Simulation summary

Sr2CaSnTe4 in P2/m, substitutional lead impurity at the tin site, 1 out of 4 | HLE17 | calculated max. energy gap near E_F 2.366 eV | calculated gap between the highest occupied and lowest unoccupied levels 2.366 eV
In5Ga3TeSe7 in Pm | r2SCAN+D3(BJ) | calculated max. energy gap near E_F 0.930 eV | calculated gap between the highest occupied and lowest unoccupied levels 0.930 eV
RhTeCl, sheet | DFT-PBEsol | calculated max. energy gap near E_F 1.095 eV | calculated gap between the highest occupied and lowest unoccupied levels 1.095 eV
gamma-Si3N4 in Fd-3m, Rh substituting for Si (4-fold site), 4.17% Rh | AM05 | calculated max. energy gap near E_F 1.764 eV | calculated gap between the highest occupied and lowest unoccupied levels 0.000 eV [experimental value: undoped Si3N4 (Fd-3m): band gap 5.05 eV]
Pb4Cd3SeTe6 in P-1, substitutional sodium impurity at the cadmium site (site 2 of 2), 1 out of 6 | DFT-HSE06 | calculated max. energy gap near E_F 0.782 eV | calculated gap between the highest occupied and lowest unoccupied levels 0.000 eV
SnGeSi2O8 in P2, substitutional bismuth impurity at the tin site, 1 out of 4 | DFT-HSE06 | calculated max. energy gap near E_F 1.865 eV | calculated gap between the highest occupied and lowest unoccupied levels 1.164 eV | M_tot per cell 1 μ_B | maximum local spin moment 0.195 μ_B
Pb3SnSe2Te2 in P4mm | rVV10 | calculated max. energy gap near E_F 0.248 eV | calculated gap between the highest occupied and lowest unoccupied levels 0.248 eV
Sr2Hf3O8 in C2/m, substitutional phosphorus impurity at the oxygen site (site 2 of 3), 1 out of 16 | DD-RSH-CAM (remark: doubtful) | calculated max. energy gap near E_F 3.055 eV
HfNb3O6 in R-3, substitutional lutetium impurity at the hafnium site, 1 out of 4 | DFT-PBEsol (remark: doubtful: the moment doesn't fit the electron count, so bands are partly filled on this k-mesh) | calculated max. energy gap near E_F 1.024 eV | calculated gap between the highest occupied and lowest unoccupied levels 0.000 eV
orthorhombic MoO3, substitutional manganese impurity at the molybdenum site, 12.5% Mn doping | mBEEF | calculated max. energy gap near E_F 0.663 eV | calculated gap between the highest occupied and lowest unoccupied levels 0.663 eV [experimental value: undoped MoO3 (orthorhombic layered, Pnma): band gap 3.0 eV]
orthorhombic CuGeO3 in Pmma, substitutional selenium impurity at the germanium site, 25% Se doping | DFT-HSE06 (remark: not the ground state) | calculated max. energy gap near E_F 3.026 eV | calculated gap between the highest occupied and lowest unoccupied levels 3.026 eV | M_tot per cell 4 μ_B | maximum local spin moment 0.791 μ_B [experimental value: undoped CuGeO3 (orthorhombic chain germanate, Pmma): band gap 3.5 eV (optical absorption)]
KBPO4F in Cc | DFT-HSE06 | calculated max. energy gap near E_F 8.057 eV | calculated gap between the highest occupied and lowest unoccupied levels 8.057 eV